CsHgSb (space group P4/nmm, no. 129) was studied in optB86b-vdW, where its formation energy from the elements equals -0.3 eV per atom.
B2Nb3Ru5 (space group P4/mbm, no. 127) was studied in r²SCAN, where its formation energy from the elements equals -0.5 eV per atom.
In the lab, Bi2O6W (Pca21) shows a formation enthalpy of -1441 kJ/mol, or -1.659 eV/atom (oxide-melt solution calorimetry). Within r²SCAN+rVV10, Bi2O6W (space group I-42m, no. 121) is found to have a formation energy from the elements of -1.7 eV per atom.
Within r²SCAN, LiNbSi2O7·3H2O (space group P1, no. 1) is found to have a formation energy from the elements of -2.0 eV per atom.
CdO6Pb2W (space group R-3, no. 148) (spin polarisation off) was studied in HSE06, where its formation energy from the elements equals -1.5 eV per atom.
Within PBEsol, YTi3B2 (space group P6/mmm) is found to have a formation energy from the elements of -0.3 eV per atom.
AlAuHf (space group Pnma, no. 62) was studied in r²SCAN, where its formation energy from the elements equals -0.6 eV per atom.
Within r²SCAN, ZnZr2 (space group I4/mmm, no. 139) is found to have a formation energy from the elements of -0.2 eV per atom.
Within r²SCAN, I3KO8 (space group P-421m, no. 113) is found to have a formation energy from the elements of -0.5 eV per atom.
Within r²SCAN, AsNa7Pd4 (space group P4/mmm, no. 123) is found to have a formation energy from the elements of -0.1 eV per atom.
BaO8Tl4V2 (space group R-3m, no. 166) was studied in r²SCAN+rVV10, where its formation energy from the elements equals -2.1 eV per atom.
Within r²SCAN+rVV10, Ir2LiZn2 (space group R-3m, no. 166) is found to have a formation energy from the elements of -0.1 eV per atom.